- AlB2-type zirconium boride: HSE06 hybrid DFT V/N 10.2 Å³/atom; vs experiment: volume 10.18 Å³/atom (diffraction)
- ordered Zn0.5Cd0.5As2 in #22, 1/1 superlattice: DFT (PBEsol) V/N 22.7 Å³/atom
- B2 PdAl: DFT (PBEsol) V/N 14.1 Å³/atom
- MnCoFe2Al8 in #123, 1/1 superlattice: r2SCAN meta-GGA (remark: doubtful) V/N 12.9 Å³/atom
- Pd4TeS in P-3m1, 2 + 2 superlattice: DFT (PBEsol) V/N 17.3 Å³/atom
- SrLu2H8 in #123: PET-OMAD-S (machine-learned potential) V/N 13.0 Å³/atom
- CsScCdS3 in #63: DFT (PBEsol) V/N 25.8 Å³/atom
- MoCr5AlGa in #25, 1/1 superlattice: TM (remark: doubtful: the cell isn't fully relaxed) V/N 12.3 Å³/atom